Computed values

zinc-blende GaN (space group F-43m) was studied in DFT (r2SCAN), where its isotropic Poisson ratio (VRH) equals 0.257, its longitudinal wave speed c_L in a polycrystal equals 7.582 km/s, its aggregate shear-wave velocity V_S equals 4.337 km/s and its elastic Debye temperature θ_D equals 636.5 K. In experiments on GaN (P63mc), the Poisson's ratio is 0.183 (298 K), the longitudinal speed of sound is 7.799 km/s (single crystal, average of measured single-crystal elastic constants) and the transverse speed of sound is 4.44 km/s (from the single-crystal elastic constants). In experiments on GaN (wurtzite, P63mc), the Debye temperature is 600 K.